{"compound": "C1 N2 Ti1 V2", "space_group": "P3m1, No. 156", "system": "lattice fixed to that of TiW₂CN₂", "method": "PET-OMat-S (machine-learned potential)", "remark": "without LO-TO splitting", "top optical phonon [cm⁻¹]": 582}
{"compound": "Ba2 O6 Y1 Zr1", "space_group": "C2/m, No. 12", "system": "(001)-plane biaxial strain: +2.4%", "method": "MACE-MPA-0 (machine-learned potential)", "remark": "without LO-TO splitting", "top optical phonon [cm⁻¹]": 647}
{"compound": "In3AlP3Sb", "space_group": "R3m", "method": "r²SCAN", "remark": "without LO-TO splitting", "top optical phonon [cm⁻¹]": 373}
{"compound": "Ag2SiTeO6", "space_group": "R3", "method": "SevenNet-0 (machine-learned potential)", "remark": "without LO-TO splitting", "top optical phonon [cm⁻¹]": 654}
{"compound": "Ca1 F6 He2 Hf1", "space_group": "Fm-3m, No. 225", "method": "r²SCAN", "remark": "without LO-TO splitting", "top optical phonon [cm⁻¹]": 639}
{"compound": "Ti2Cd", "space_group": "I4/mmm", "system": "on the lattice of Ti2Ir", "method": "PET-OMat-S (machine-learned potential)", "remark": "without LO-TO splitting", "top optical phonon [cm⁻¹]": 318}
{"compound": "Al5Bi3Se3", "space_group": "Pmm2", "method": "r²SCAN", "remark": "without LO-TO splitting", "top optical phonon [cm⁻¹]": 407}
{"compound": "AlB2N2P", "space_group": "I-4m2", "system": "+3% uniaxial strain along [110]", "method": "r²SCAN", "remark": "without LO-TO splitting", "top optical phonon [cm⁻¹]": 940}
{"compound": "Al1 Cu1 Ni1", "space_group": "Imma, No. 74", "system": "lattice fixed to that of TiCuAl", "method": "MACE-MPA-0 (machine-learned potential)", "remark": "without LO-TO splitting", "top optical phonon [cm⁻¹]": 425}
{"compound": "As1 Bi2 Sb5 Ti4", "space_group": "Amm2, No. 38", "system": "biaxially strained by +2.4% in the (010) plane, cell otherwise fixed", "method": "PBEsol", "remark": "without LO-TO splitting", "top optical phonon [cm⁻¹]": 254}
{"compound": "Pt2Si", "space_group": "Fm-3m", "method": "r²SCAN", "remark": "without LO-TO splitting", "top optical phonon [cm⁻¹]": 330}
{"compound": "Al1 Cu1 Te2", "space_group": "R-3m, No. 166", "method": "PBEsol", "remark": "without LO-TO splitting", "top optical phonon [cm⁻¹]": 265}
{"compound": "Al1 Y1", "space_group": "Cmcm, No. 63", "method": "HSE06", "remark": "doubtful: it relaxed to a cell whose proportions differ from the given one's by over 8%; without LO-TO splitting", "top optical phonon [cm⁻¹]": 325}
{"compound": "Nb1 Ni2", "space_group": "Cmcm, No. 63", "system": "(001)-plane biaxial strain: +1.6%", "method": "SevenNet-0 (machine-learned potential)", "remark": "without LO-TO splitting", "top optical phonon [cm⁻¹]": 239}
{"compound": "zinc blende SiGe", "system": "under an applied pressure of 3 GPa", "expt.": "Si0.5Ge0.5 (diamond-type random alloy, Fd-3m): highest zone-centre phonon 490 cm⁻¹ (film, 300 K, Raman scattering)", "method": "r²SCAN", "remark": "without LO-TO splitting", "top optical phonon [cm⁻¹]": 429}
{"compound": "Ba3 O7 Ti2", "space_group": "I4/mmm, No. 139", "method": "PBEsol", "remark": "without LO-TO splitting", "top optical phonon [cm⁻¹]": 606}
{"compound": "Cs2CaS2O8", "space_group": "R-3m", "method": "MACE-MPA-0 (machine-learned potential)", "remark": "without LO-TO splitting", "top optical phonon [cm⁻¹]": 1127}
{"compound": "Ge1 Na1 Sb1", "space_group": "P6₃mc, No. 186", "system": "biaxially strained by +2% in the (0001) plane, cell otherwise fixed", "method": "r²SCAN", "remark": "without LO-TO splitting", "top optical phonon [cm⁻¹]": 218}
{"compound": "Al1 In1 N4 Sc2", "space_group": "P2/m, No. 10", "method": "N12", "remark": "without LO-TO splitting", "top optical phonon [cm⁻¹]": 681}
{"compound": "Hg1 I1 O6 Y1", "space_group": "P312, No. 149", "system": "lattice fixed to that of AcHgO₆I", "method": "r2SCAN+D3(BJ)", "remark": "without LO-TO splitting", "top optical phonon [cm⁻¹]": 632}
{"compound": "Mg2 O5 Sn1 Zn2", "space_group": "R3m, No. 160", "method": "MACE-MPA-0 (machine-learned potential)", "remark": "without LO-TO splitting", "top optical phonon [cm⁻¹]": 550}
{"compound": "Al1 H1 P1 Rb1", "space_group": "P6₃mc, No. 186", "system": "biaxially strained by +3% in the (0001) plane, cell otherwise fixed", "method": "B3LYP+SOC", "remark": "without LO-TO splitting", "top optical phonon [cm⁻¹]": 1656}
{"compound": "Al1 Lu1 Mg1 O4", "space_group": "Imma, No. 74", "method": "r2SCAN+D3(BJ)", "remark": "without LO-TO splitting", "top optical phonon [cm⁻¹]": 682}
{"compound": "laitakarite (Bi₄Se₂S)", "system": "under an applied pressure of 3 GPa", "method": "r2SCAN+D3(BJ)", "remark": "without LO-TO splitting", "top optical phonon [cm⁻¹]": 225}
{"compound": "Mo1 O6 Zn3", "space_group": "R3, No. 146", "system": "(0001)-plane biaxial strain: -1%", "method": "r²SCAN", "remark": "without LO-TO splitting", "top optical phonon [cm⁻¹]": 802}
{"compound": "BaGaAlSe4", "space_group": "P4/nbm", "system": "-1.5% biaxial strain in the (001) plane", "method": "rVV10", "remark": "without LO-TO splitting", "top optical phonon [cm⁻¹]": 368}
{"compound": "cubic perovskite BaMoO₃", "system": "(001)-plane biaxial strain: +1.2%", "method": "r²SCAN", "remark": "without LO-TO splitting", "top optical phonon [cm⁻¹]": 552}
{"compound": "tetradymite-type Sb₂SeTe₂", "system": "+6.75% [1-100]/[0001] shear strain", "expt.": "unstrained Sb2SeTe2 (rhombohedral tetradymite-type, R-3m): highest zone-centre phonon 168 cm⁻¹ (300 K, polarised micro-Raman)", "method": "optPBE-vdW", "remark": "without LO-TO splitting", "top optical phonon [cm⁻¹]": 173}
{"compound": "Ca2 Ge1 O4", "space_group": "Ama2, No. 40", "method": "PBEsol", "remark": "without LO-TO splitting", "top optical phonon [cm⁻¹]": 728}
{"compound": "Ge1 In2 S1", "space_group": "I-42d, No. 122", "method": "PET-MAD-S 1.6 (machine-learned potential)", "remark": "without LO-TO splitting", "top optical phonon [cm⁻¹]": 245}
{"compound": "Cu3 Hf2 In6 La1", "space_group": "C2/m, No. 12", "method": "PBEsol", "remark": "without LO-TO splitting", "top optical phonon [cm⁻¹]": 217}
{"compound": "NaCuC2", "space_group": "P4/mmm", "system": "-1% uniaxial strain along [100]", "method": "r2SCAN+D4", "remark": "without LO-TO splitting", "top optical phonon [cm⁻¹]": 2005}